Calculated properties

- LiAlCl4, sheet: DFT-PBE lattice parameter along the a axis 3.522 Å, unit cell dimension b 6.270 Å, mean nearest-neighbour distance 2.356 Å, thickness d from the bottommost to the topmost atom 2.740 Å
- AlBN2 (space group P-4m2), -3.6% biaxial strain in the (001) plane: PET-OMat-S+D3(BJ) (machine-learned potential) total energy per atom referenced to zero strain 35.65 meV/atom, direction-averaged in-plane stress σ_ip (positive for tension) -20.93 GPa
- O4SiTi (space group Cmmm): DFT-PBE density 4.138 g/cc, mean nearest-neighbour distance 1.840 Å, lattice parameter along the a axis 6.296 Å, unit cell dimension b 6.360 Å, c-axis lattice parameter 2.805 Å, mean bond length between the Ti site and its 6 nearest neighbours 1.958 Å
- Al6GaSb7 (space group I-4m2): PET-OMat-S+D3(BJ) (machine-learned potential) ΔH_f -0.06 eV/atom
- W2Ru3 (space group R-3m): PET-OMat-S (machine-learned potential) ΔH_f 0.16 eV/atom
- CdZnO2 (space group Cm), -3% biaxial strain in the (001) plane, other dimensions held: DFT-PBE direction-averaged in-plane stress σ_ip (positive for tension) -7.554 GPa
- Nb2ReS8Ta (space group P2/m): DFT (LDA) density of states within about 0.4 eV of the Fermi energy 0.499 states/eV per atom
- GaN (space group P-6m2): DFT-PBE volume per atom 10.3 Å³ per atom; vs measured: GaN (P63mc): volume 11.52 Å³/atom (diffraction)
- TiReS4, sheet: PBEsol+SOC work function 5.81 eV
- SrPbZrTiO6 (space group P4mm), -1.5% uniaxial strain along [001]: DFT-HSE06 theoretical E_g^dir 3.769 eV
- wurtzite OZn, uniaxial [0001] strain of +1.5%: DFT-PBEsol total energy per atom referenced to zero strain 1.151 meV/atom, uniaxial normal stress (compression negative) 2.239 GPa
- CuGa2InO4 (space group P-6m2), -1.6% (10-10) biaxial strain: DFT-PBEsol c-axis lattice parameter 12.05 Å, density 6.849 g/cc, mean nearest-neighbour distance 1.948 Å, minimum first-shell distance around O 1.822 Å, maximum distance from O to its first-shell neighbors 2.214 Å, ε_zz (z normal to the (10-10) plane) 1.108 %